Calculated properties

PET-OMat-S (machine-learned potential) run on half-Heusler HfNiSn [#216] finished: lowest zone-centre optic mode frequency (negative when imaginary) = 167.3 1/cm
DFT (PBEsol) run on TaSi2C3 [#156] finished: crystallographic density Dx = 6.511 g/cm3, mean NN distance = 1.933 angstrom, lattice parameter along the a axis = 3.161 angstrom, unit-cell parameter c = 8.052 angstrom, mean bond length between the Ta site and its 4 nearest neighbours = 2.067 angstrom
rVV10 run on Pb3BrI5 [#156] finished: me* = 0.40 mₑ
DFT (LDA) run on trigonal Se (remark: doubtful: it relaxed to a cell whose proportions differ from the given one's by over 8%) finished: atomic volume = 23.0 Å^3/atom [measured: volume 26.10 Å³/atom (diffraction)]